First-principles data

Within r²SCAN+U, AgMoF8 (space group P21) is found to have an atomic volume of 16.6 Å³/atom.
Within r²SCAN+U, KCrBr2F2 (space group C2/c) is found to have an atomic volume of 24.5 Å³/atom.
Within r2SCAN meta-GGA, Al$_{3}$Pt$_{2}$La (space group Cmcm, orthorhombic) is found to have an atomic volume of 18.9 Å³/atom.
PtCaGe (space group P2$_{1}$3, cubic) was studied in r2SCAN meta-GGA, where its atomic volume equals 22.4 Å³/atom. In experiments on PtCaGe (Pnma), the volume is 19.59 Å³/atom (diffraction).
dilithium hexafluorozirconate (Li$_{2}$ZrF$_{6}$) (space group P-31m, trigonal) was studied in HSE06 hybrid DFT, where its atomic volume equals 11.2 Å³/atom. When it is measured, the volume is 11.12 Å³/atom (diffraction).
Within r2SCAN meta-GGA, Ni$_{5}$Sc$_{2}$Y$_{3}$Sb$_{5}$ (space group Imm2, orthorhombic) is found to have an atomic volume of 20.2 Å³/atom.
Within r2SCAN meta-GGA, 3R-NbS2 (space group R3m) is found to have an atomic volume of 20.7 Å³/atom.
Within r²SCAN+U, RbMnZrF6 (space group F-43m) is found to have an atomic volume of 17.0 Å³/atom.